First-principles data

Ga2SiSe [I-42d] (-0.5% biaxial strain parallel to (100)) was studied in HSE06, where its computed smallest direct gap equals 1.864 eV. OsGaAl [I4mm] was studied in HSE06, where its computed E_gap equals 0.78 eV. Within r2SCAN, Zr4GaC2S [P-6m2] is found to have a mean atomic volume of 16.3 Å^3/atom. Ca2MgAsSb [Cmc21] (P = 4 GPa) was studied in HSE06, where its computed smallest direct gap equals 1.675 eV. BeZn4SeTe4 [Imm2] was studied in r2SCAN, where its mean atomic volume equals 26.1 Å^3/atom. AgGa5Te8 [P-42m] was studied in r2SCAN, where its heat of formation equals -0.38 eV atom⁻¹. Ta2Nb2AsSb3 [Pmm2] was studied in HSE06, where its heat of formation equals -0.31 eV atom⁻¹. Within SCAN+rVV10, Be3Mg3S5Te [P3m1] is found to have a heat of formation of -1.25 eV atom⁻¹. Ta4W [R-3m] (uniaxial strain ε = -4.5% along [11-20]) was studied in PBEsol, where its frequency of the lowest Γ-point optical mode (negative values denote imaginary frequencies) equals 128.1 cm^-1. CdSO4 [Cmcm] was studied in r2SCAN, where its Debye temperature ΘD from the average sound velocity equals 366.2 K. wolframite-type InVO4 (P = 3 GPa) was studied in PBEsol (remark: without LO-TO splitting), where its highest-frequency Γ mode without LO–TO splitting equals 820 cm^-1. When InVO4 (Cmcm) at ambient pressure is measured, the highest zone-centre phonon is 918 cm⁻¹ (Raman). Within DD-r2SCANH, AgPbIrH6 [P3m1] is found to have a computed E_gap of 2.75 eV. Ga2Al2As3Sb [Fmm2] was studied in PET-MAD-S 1.6 (machine-learned potential), where its Debye temperature ΘD from the average sound velocity equals 323.4 K. ordered Mo0.625W0.375 [Cmmm] was studied in r2SCAN, where its electron-phonon coupling parameter equals 0.360 and its average distance an electron travels between collisions at 300 K equals 13.63 nm. Within LDA, ZrNiAgAl [P-6m2] is found to have a density of states N(E) averaged over approximately EF ± 0.2 eV of 0.559 states/eV per atom. Au2CdSiSe2STe [Cm] was studied in HSE06, where its density equals 6.673 g/cm³, its ⟨dNN⟩ equals 2.363 Å, its a-axis lattice constant equals 9.116 Å, its lattice constant b equals 8.176 Å, its c-axis lattice parameter equals 7.219 Å and its ∠(a, c) of the conventional cell equals 128.0 °. Within mBEEF, NaLiS [F-43m] (remark: doubtful) is found to have a hole conductivity effective mass (directional harmonic mean) of 1.055 m0. Within TASK, GeSi5 [P3m1] (at 1.5 GPa) is found to have a computed smallest direct gap of 2.295 eV. Within PBEsol, K2SeSO5 [P1] is found to have a low-frequency dielectric constant of 6.6. GaAl3N3As [P3m1] (-2.4% biaxial strain in the (0001) plane, other dimensions held) was studied in HSE06, where its frequency of the lowest Γ-point optical mode (negative values denote imaginary frequencies) equals 46.75 cm^-1. RbBiS2 [R-3m] was studied in WC, where its computed smallest direct gap equals 1.643 eV. TaWRu3 [Cmcm] was studied in r2SCAN, where its density of states N(E) averaged over approximately EF ± 0.2 eV equals 0.640 states/eV per atom. Within HSE06, BaSrZn [F-43m] is found to have a density of states N(E) averaged over approximately EF ± 0.2 eV of 1.303 states/eV per atom and an average vF of 3.025 10⁵ m/s. ScCu2Al3 [P6/mmm] was studied in HSE06, where its frequency of the lowest Γ-point optical mode (negative values denote imaginary frequencies) equals 85.51 cm^-1. BaLa3 [P4/mmm] was studied in PBEsol, where its mean atomic volume equals 37.7 Å^3/atom. Within HSE06, NaGaSnO4 [I-4] is found to have a density of 4.009 g/cm³, a ⟨dNN⟩ of 1.929 Å, an a-axis lattice constant of 5.301 Å, a c-axis lattice parameter of 8.120 Å and an avg. NN distance at the Sn site (4 neighbors) of 1.949 Å. Ti2VAl2 [Amm2] was studied in r2SCAN, where its density of states N(E) averaged over approximately EF ± 0.2 eV equals 0.826 states/eV per atom, its direction-averaged Drude plasma frequency equals 3.362 eV and its direction-averaged ρλ equals 13.17 10⁻¹⁶ Ω m². Ti2CrN [R-3m] (cell parameters taken from Zr2CrN) was studied in PBEsol+DMFT, where its computed E_gap equals 0.00 eV. Within MS-PBEl, RbCdF2Cl [P4mm] is found to have a mean atomic volume of 24.7 Å^3/atom. Pt4Pd6LiAg [I4/mmm] was studied in LDA (remark: doubtful: it includes the strain energy of another functional's geometry), where its heat of formation equals -0.07 eV atom⁻¹. MgCd2ZnSe4 [P3m1] was studied in PET-MAD-S 1.6 (machine-learned potential), where its elastic stiffness constant C44 equals 15.74 GPa, its Poisson's ratio (Voigt–Reuss–Hill average) equals 0.337, its speed of sound (longitudinal, polycrystalline) equals 3.899 km/s, its transverse wave speed cT in a polycrystalline solid equals 1.934 km/s and its Debye temperature ΘD from the average sound velocity equals 216.3 K. Within LAK, ScPdSn [P63mc] (remark: doubtful: it includes the strain energy of another functional's geometry) is found to have a heat of formation of -0.69 eV atom⁻¹.